DFT results

orthorhombic ordered Hf0.5Ti2.5GaO (Amm2) by PBEsol → calculated bandgap 0.00 eV
rhombohedral LaAlO3 (R-3c), +3.6% shear strain between [1-100] and [11-20] by r²SCAN0 → calculated bandgap 6.27 eV [lab value: unstrained LaAlO3 (R-3c): band gap 5.6 eV (single crystal, optical measurement)]
La3IrNi2Pb3 (P-62m) by HSE06 → calculated bandgap 0.00 eV
tetragonal Ca3LaPd4 (P4/mmm) by PBEsol → calculated bandgap 0.00 eV
LuAlC (Cmcm) by HSE06 → calculated bandgap 0.00 eV
tetragonal LiAlSe2 (I-42d), on the lattice of LiGaSe2 by HSE06 → calculated bandgap 4.00 eV [lab value: unstrained LiAlSe2 (Pna21): band gap 3.6 eV (powder, optical band gap)]
tetragonal C4H12Cl2CoN20 (P4nc) by PBEsol → calculated bandgap 1.16 eV
trigonal Fe5Pb (P-3m1), on the lattice of Fe5Ge by AM05 → calculated bandgap 0.00 eV